Calculated properties

compound; space group; system; method; work function [eV]; experimental value
CdCu₂Gd₂; P4/mbm; (100) surface plane, a half-occupied layer of Cd termination above Cu; r2SCAN meta-GGA; 3.79; -
orthorhombic iridium monosilicide; -; (011) surface plane, Si termination above Ir; r2SCAN meta-GGA; 4.82; IrSi (Pnma): work function 5.08 eV (photoemission in UHV)
AlNiY; P6̄2m; (0001) surface plane, Y₃Ni termination above Ni₂Al₃; r2SCAN meta-GGA; 3.21; -
iron digermanide; C2/m; (001) surface plane, Ge termination above Fe; r2SCAN meta-GGA; 4.77; -
Y5Co5Ga; Cmcm; (011) surface, ending in Y over YCo2; r2SCAN meta-GGA; 2.74; -
Ag₂TbSi₂; I4/mmm; (001) surface plane, a half-occupied layer of Ag termination above Si; r2SCAN meta-GGA; 3.59; -
Y3Ga5; Pnma; (010) surface, ending in YGa3 over Ga; r2SCAN meta-GGA; 4.00; -
Fe₅B₂P; I4/mcm; (001) surface plane, P termination above 2 Fe; r2SCAN meta-GGA; 5.03; -